eta-Mn3N2 (I4/mmm), spins alternating (100) planes
functional: hybrid DFT (HSE06)
theoretical band gap: 0.00 eV

Cs2CdTe2 (Ibam)
functional: hybrid DFT (HSE06)
theoretical smallest direct gap: 2.746 eV

Mn16GaGe (C2/m)
functional: HSEsol
theoretical band gap: 0.00 eV

Zr3Co4Ge2Si2 (Immm)
functional: r2SCAN+rVV10
formation energy: -0.74 eV per atom

Ba2CoOsO6 (I4/mmm)
functional: DFT (r2SCAN)
remark: not the ground state
net magnetic moment: 0.51 μB per atom

SrCuSeF (P4/nmm), -1.5% isotropic strain within the (001) plane
functional: DFT (r2SCAN)
strain normal to the (001) plane: 1.750 %

Ti2PtCuAl2 (P-6m2), -1.6% [1-100] uniaxial strain
functional: hybrid DFT (HSE06)
volume: 14.9 Å³ per atom

Ti2Rh2Co2ZnAl (Fmm2)
functional: DFT (r2SCAN)
density of states within about 0.4 eV of the Fermi level: 0.583 states/eV per atom
energy relative to the P-4m2 order with 100% unlike pairs: 61.61 meV/atom

Al2TaC2 (C2/c)
functional: AM05
remark: doubtful: it includes the strain energy of another functional's geometry
formation energy: 0.06 eV per atom

CoRhCl6 (R-3), at 6 GPa
functional: hybrid DFT (HSE06)
density of states within about 0.2 eV of the Fermi level: 0.172 states/eV per atom
spin polarisation near the Fermi level: -95.29 %
largest spin moment on one atom: 2.619 μB

Nb2CrMn (Fm-3m)
functional: hybrid DFT (HSE06)
density of states within about 0.2 eV of the Fermi level: 0.697 states/eV per atom
mean Fermi velocity: 4.848 10⁵ m/s

BaLuFe2O5 (P4/mmm)
functional: DFT (r2SCAN)
net magnetic moment: 0.98 μB per atom

GaScIn2N4 (I-4m2)
functional: DFT (r2SCAN)
theoretical smallest direct gap: 1.045 eV

Ba2MnP2O8 (C2/m)
functional: HISS
hole mass (harmonic mean over directions): 1.746 m_e
largest spin moment on one atom: 4.375 μB

Mg2HgMnTe4 (P3m1)
functional: M08-SO
remark: not the ground state
reflectance at 589 nm: 16.66 %
refractive index at 589 nm: 2.379
extinction coefficient at 589 nm: 0.000
refractive index at 193 nm: 2.493
extinction coefficient at 193 nm: 1.185

wurtzite InP (P63mc)
functional: vdW-DF-cx
volume: 26.2 Å³ per atom
observed: InP (F-43m): volume = 25.27 Å³/atom (diffraction)

V3Al2C2N3 (R3m), -2% isotropic strain within the (10-10) plane
functional: DFT (r2SCAN)
theoretical band gap: 0.00 eV

Cd4SSe2Te (R3m)
functional: hybrid DFT (HSE06)
formation energy: -0.54 eV per atom

LaNi2S4 (I4_1/a), ferromagnetic order
functional: DFT-PBEsol
lattice constant a: 6.726 Å
lattice constant c: 11.46 Å
density: 4.927 g/cm³
mean distance to the nearest neighbour: 2.275 Å

CaSnN2 (P4/nmm)
functional: r2SCANh
theoretical smallest direct gap: 2.261 eV
median energy of the optical transitions: 6.897 eV
observed: CaSnN2 (R-3m): band gap = 2.3 eV (UV-vis diffuse reflectance)

Nb2Mo2CN3 (P3m1), at 4.5 GPa
functional: PET-OMAD-S (machine-learned potential)
volume: 10.2 Å³ per atom

Al3GaPAs3 (Cm)
functional: DFT-PBEsol
density: 3.797 g/cm³
mean distance to the nearest neighbour: 2.413 Å
lattice constant a: 13.19 Å
lattice constant b: 3.976 Å
lattice constant c: 6.886 Å
β of the conventional cell: 100.1 °

CaPb2S3 (I4/mmm)
functional: hybrid DFT (HSE06)
lattice constant a: 4.167 Å
lattice constant c: 17.68 Å
density: 5.957 g/cm³
mean distance to the nearest neighbour: 2.871 Å

CaMoN2 (Pmmn)
functional: DFT (r2SCAN)
volume: 12.8 Å³ per atom